the learned potential PET-MAD, at its own relaxed structure and not DFT's predicts that AlIr$_2$Ca$_6$ [Immm] has a volume after relaxation with a machine-learning potential only of 27.92 Å^3/atom, a formation energy (MLIP relaxation, no DFT) of -0.348 eV per atom and a distance to the convex hull for the structure optimised solely with a machine-learnt potential of 55 meV/atom. r2SCAN predicts that NiMo$_4$SiB$_2$ [I4/mcm] has a net magnetization of 0.0 μ_B/atom. r²SCAN+rVV10 predicts that Cu2V3Cl8 [R-3m] has a maximum on-site magnetic moment of 2.44 μ_B, a J$_s$ of 0.00 T and a min(E$_{non}$-FM) − E$_{FM}$ of -27 meV per magnetic atom. r2SCAN predicts that Sc2NiGa3 [P63/mmc] has a cell volume per atom of 16 Å^3/atom. r2SCAN gives CuHBr2F [Pnma] (bands: r2scan) an energy width W of the d bands nearest the Fermi level of 1.60 eV, a magnitude of the largest tight-binding hopping matrix element of the frontier d bands of 0.137 eV and a spread of the on-site energies of the frontier d orbitals of 0.00 eV. PBE predicts that ScAuGe [P63mc] has a net magnetization of 0.0 μ_B/atom. r²SCANh predicts that silver niobate (AgNbO$_3$) [R3c] has a calculated VBM–CBM gap of 3.3 eV. In the lab, AgNbO3 (Pbcm) shows a band gap of 2.8 eV (polycrystal, UV-vis absorption). r2SCAN gives Bi$_5$Ni$_5$Th$_6$Sb$_3$ [P1] a calculated density of 11.21 g/cm3, an energy relative to the most stable decomposition products of 12 meV/atom and a cohesive energy per atom of 4.93 eV per atom. HSE06 predicts that cobalt chloride (CoCl$_2$) [Imma] has a calculated VBM–CBM gap of 3.9 eV. Experimentally, CoCl2 (R-3m) has an optical gap of 3.35 eV (single crystal, charge-transfer absorption edge). HSE06 predicts that lanthanum borate (LaBO$_3$) [R$\bar{3}$c] has a calculated minimum direct band gap of 6.31 eV. r²SCAN+rVV10 gives Tl2Cd2Hf3S9 [C2/m] an E$_f$ of -1.2 eV per atom. r2SCAN predicts that Mg3Cd3Bi4 [P-4m2] has a net magnetization of 0.0 μ_B/atom.